DFT results

* rock-salt ZrC in Fm-3m, (001) surface, 14.0 Å film: LDA density of states within about 0.2 eV of the Fermi energy 0.164 states/eV per atom
* RuSn2(101) surface in I4/mcm, slab thickness = 10.6 Å: PET-OMat-S (machine-learned potential) surface formation energy 0.89 J/m^2
* ordered GaP0.25As0.5Sb0.25 in R3m, Si on the As site (site 2 of 2), 25% Si doping: PBEsol density of states within about 0.4 eV of the Fermi energy 0.127 states/eV per atom
* In2SbBi in P21/m: PBEsol shortest interatomic contact 3.004 angstrom
* orthorhombic TiNiSi in Pnma, (100) surface, 12.2 Å film: LDA density of states within about 0.2 eV of the Fermi energy 0.576 states/eV per atom
* alpha-Ti in P63/mmc: PBE volume 17.3 Å³/atom [expt.: volume = 17.66 Å³/atom (diffraction)]
* Al3As2Sb in P3m1, neutral vacant Al site (next to 4 As), vs. pure elements, 24 atoms/cell: PBEsol (remark: doubtful) ΔEf 3.34 eV
* L12 LaSn3 in Pm-3m: SevenNet-l3i5 (machine-learned potential) volume 27.9 Å³/atom [expt.: volume = 27.17 Å³/atom (diffraction)]
* Mn2P in P-62m: PBEsol density of states within about 0.4 eV of the Fermi energy 0.901 states/eV per atom, spin polarization near EF 26.22 %, maximum local spin moment 2.681 Bohr magnetons [expt.: ordered moment = 0.02 μB (hexagonal, for Mn, 4.2 K, Mn I site)]
* Mg3CuCl8 in P2/m, freestanding sheet, 1L: LDA net magnetic moment μ 0.02 Bohr magnetons per atom
* stishovite (SiO2), (100)-oriented surface, slab thickness = 16.9 Å: HSE06@PBE conduction band minimum below the vacuum level 3.40 eV [expt.: SiO2 (amorphous): electron affinity = 0.9 eV (300 K, approximate)]
* 4H-SnS2, freestanding sheet, 1L: PBE+D2 IP 6.76 eV [expt.: SnS2 (P-3m1): ionisation energy = 6.44 eV (single crystal, 300 K, slight surface contamination, possible band bending, XPS)]
* ordered GeTe0.5Se0.5 in R3m, I on the Te site (site 2 of 2), 1 of 8 replaced: r2SCAN (remark: doubtful: it includes the strain energy of another functional's geometry) substitution energy E_sub 0.76 eV
* Al2O3(11-20) surface in R3m, slab thickness = 7.5 Å: HSE06@PBE calculated band gap 4.97 eV [expt.: bulk Al2O3 (phase not stated): band gap = 8.8 eV]
* Pt2GeSi in Pm, Al substituting for Si (next to 2 Ge and 6 Pt), 12.5% Al: PBE density of states within about 0.4 eV of the Fermi energy 0.254 states/eV per atom
* Y2Si3N4O3 in P-421m, (100) surface, 11.4 Å film: PBE0@PBE conduction band minimum below the vacuum level 2.15 eV
* bcc Fe in Im-3m, (111) surface, 5.6 Å film: RPBE density of states within about 0.2 eV of the Fermi energy 1.484 states/eV per atom, spin polarization near EF 0.49 %, maximum local spin moment 2.707 Bohr magnetons
* Li2AgCd in F-43m: PET-OMAD-S (machine-learned potential) compression modulus 48 GPa
* ordered ZrNCl0.5Br0.5 in R3m, freestanding sheet, 3-layer: LDA (remark: doubtful) IP 6.84 eV
* KO4Cl, (001)-oriented film, thickness ≈ 7 Å, S substituted for the outermost O: HSE06@PBE IP 6.86 eV
* ThSc3As4 in Pm-3m, La on the Th site, 1 of 4 replaced: rev-vdW-DF2 (remark: doubtful: it includes the strain energy of another functional's geometry) substitution energy E_sub -0.12 eV
* Te in Pm-3m: PBE+D3 density of states within about 0.4 eV of the Fermi energy 0.596 states/eV per atom
* LaB6(110) surface in Pm-3m, slab thickness = 11.8 Å: PBE work function 4.90 eV [expt.: work function = 2.84 eV (single crystal, (110) face, 300 K, field-emission retarding potential)]
* LaAlO3(100) surface in I4/mcm, slab thickness = 10.8 Å: SevenNet-l3i5 (machine-learned potential) surface formation energy 1.20 J/m^2